First-principles data

SnSi4C in P3m1 by HSE06 → theoretical widest gap near the Fermi level 0.542 eV, theoretical gap between filled and empty levels 0.542 eV
Rb2VMnF6 in Fm-3m, #225, neutral vacant Rb site, supercell of 30 atoms by LDA+U → theoretical widest gap near the Fermi level 2.362 eV, theoretical gap between filled and empty levels 0.000 eV
CN in Pnnm, #58, Cl substituting for N, on 1 of 16 sublattice sites by DSH → theoretical widest gap near the Fermi level 1.975 eV, theoretical gap between filled and empty levels 1.975 eV
TlHgInCl6 in P312, #149 by PBEsol → theoretical widest gap near the Fermi level 2.460 eV, theoretical gap between filled and empty levels 2.460 eV
calcium tungsten oxide in C2/c, #15 by BEEF-vdW → theoretical widest gap near the Fermi level 4.084 eV, theoretical gap between filled and empty levels 4.084 eV
Li4CuNBr2 in Immm, #71, Te substituting for Br, on 1 of 10 sublattice sites by r²SCAN → theoretical widest gap near the Fermi level 1.567 eV, theoretical gap between filled and empty levels 0.000 eV
AlICl6 in P21, Te substituting for Cl (site 6 of 6), 1 in 24 by r2SCAN+D3(BJ) → theoretical widest gap near the Fermi level 1.189 eV, theoretical gap between filled and empty levels 1.189 eV
Cs2HfBrI5 in I4mm, neutral Hf interstitial, 36-atom cell by r²SCAN → theoretical widest gap near the Fermi level 1.050 eV, theoretical gap between filled and empty levels 0.086 eV
Rb2Cu2TiS4 in P42/mcm, #132, Hf substituting for Ti, on 1 of 4 sublattice sites by HISS → theoretical widest gap near the Fermi level 3.095 eV, theoretical gap between filled and empty levels 3.095 eV [experimental value: undoped Rb2Cu2TiS4 (P42/mcm): optical gap 2.19 eV (at an unstated temperature, from optical measurements)]
PbZnS2 in P3m1, #156, Se substituting for S (site 4 of 4), on 1 of 16 sublattice sites by DD-r2SCANH → theoretical widest gap near the Fermi level 1.091 eV, theoretical gap between filled and empty levels 1.091 eV
Ge8S3Se5 in P1, #1, neutral native Ge interstitial, supercell of 32 atoms by B1WC (remark: doubtful) → theoretical widest gap near the Fermi level 0.556 eV, theoretical gap between filled and empty levels 0.556 eV
B3As2Sb in I-4m2, #119, Se substituting for As, on 1 of 10 sublattice sites by MS2 → theoretical widest gap near the Fermi level 1.036 eV, theoretical gap between filled and empty levels 0.000 eV
AcRhH6 in R-3m, #166, Ni substituting for Rh, on 1 of 4 sublattice sites by PBEsol → theoretical widest gap near the Fermi level 1.448 eV, theoretical gap between filled and empty levels 0.000 eV
MgZn6O7 in R3m, #160, neutral vacant O site (site 5 of 7), supercell of 42 atoms by HSE06 → theoretical widest gap near the Fermi level 2.143 eV, theoretical gap between filled and empty levels 2.143 eV
rhombohedral double perovskite Ba2BiTaO6, Pb substituting for Bi, on 1 of 4 sublattice sites by r²SCAN → theoretical widest gap near the Fermi level 1.734 eV, theoretical gap between filled and empty levels 0.000 eV [experimental value: Ba2BiTaO6 (R-3): band gap 3.2 eV (film, 40 nm, optical absorption)]
SrMg2H6 in P4/mmm, #123, neutral vacant H site (site 1 of 3), supercell of 72 atoms by N12 → theoretical widest gap near the Fermi level 1.687 eV, theoretical gap between filled and empty levels 0.024 eV
H4MnO2Br2 in C2/m, #12 by DD-RSH-CAM (remark: not the ground state) → theoretical widest gap near the Fermi level 6.277 eV, theoretical gap between filled and empty levels 6.277 eV, largest spin moment on one atom 4.507 μB
silver tricyanomethanide in Ima2, #46, Cu substituting for Ag, on 1 of 4 sublattice sites by r2SCAN+D3(BJ) → theoretical widest gap near the Fermi level 2.953 eV, theoretical gap between filled and empty levels 2.953 eV
Cs4RhO4 in C2/m, #12 by HSE12 → theoretical widest gap near the Fermi level 2.962 eV, theoretical gap between filled and empty levels 2.962 eV, largest spin moment on one atom 1.743 μB
cristobalite-type germanium oxide in P41212, #92 by DD-r2SCANH → theoretical widest gap near the Fermi level 7.658 eV, theoretical gap between filled and empty levels 7.658 eV [experimental value: GeO2 (amorphous): optical gap 5.63 eV]
Hf3Si3N8 in C2, #5, Ge substituting for Si (site 2 of 2), on 1 of 6 sublattice sites by HSE06@PBE → theoretical widest gap near the Fermi level 3.067 eV, theoretical gap between filled and empty levels 3.067 eV
Zn2Sn2PAs3 in C2, #5, Cd substituting for Zn, on 1 of 12 sublattice sites by HISS → theoretical widest gap near the Fermi level 1.315 eV, theoretical gap between filled and empty levels 1.315 eV
LiNbO3-type magnesium metatitanate, Zr substituting for Ti, on 1 of 8 sublattice sites by r²SCAN → theoretical widest gap near the Fermi level 3.872 eV, theoretical gap between filled and empty levels 3.872 eV [experimental value: undoped MgTiO3 (geikielite, R-3): band gap 3.7 eV]
Li2CaMgCl6 in R3, #146, Ag substituting for Mg, on 1 of 4 sublattice sites by DSH → theoretical widest gap near the Fermi level 5.126 eV, net spin moment of the cell 1 μB, largest spin moment on one atom 0.500 μB
γ-cesium lead trichloride, neutral vacant Cl site (site 1 of 2), supercell of 40 atoms by AM05 → theoretical widest gap near the Fermi level 1.836 eV, theoretical gap between filled and empty levels 0.000 eV
cadmium(II) bromide, Tl substituting for Cd in a sheet, on 1 of 12 sublattice sites by PBEsol+D3(BJ) → theoretical widest gap near the Fermi level 2.289 eV, theoretical gap between filled and empty levels 0.146 eV
CsF2 in I4/mmm, #139 by DSH → theoretical widest gap near the Fermi level 7.610 eV, theoretical gap between filled and empty levels 7.610 eV
Ba2SrPbSe4 in P2/m, #10, neutral vacant Se site (next to 3 Ba, 1 Pb and 2 Sr), supercell of 32 atoms by r2SCAN+rVV10 → theoretical widest gap near the Fermi level 1.389 eV, theoretical gap between filled and empty levels 0.711 eV
W3MoSe5Te3 in P1, #1, S substituting for Te (next to 3 W), on 1 of 12 sublattice sites by rVV10 (remark: doubtful: it relaxed to a cell whose proportions differ from the given one's by over 8%) → theoretical widest gap near the Fermi level 0.828 eV, theoretical gap between filled and empty levels 0.828 eV
Tl2Pt2O7 in Fd-3m, #227, Ge substituting for Tl, on 1 of 8 sublattice sites by r2SCAN+SOC → theoretical widest gap near the Fermi level 0.787 eV, theoretical gap between filled and empty levels 0.000 eV
Pb2Sn2SSe3 in R-3m, #166 by B3LYP → theoretical widest gap near the Fermi level 0.703 eV, theoretical gap between filled and empty levels 0.703 eV
ScNiAlO4 in Imma, #74, neutral vacant Al site, supercell of 28 atoms by HSE06 (remark: not the ground state) → theoretical widest gap near the Fermi level 1.397 eV, net spin moment of the cell 5 μB, largest spin moment on one atom 1.428 μB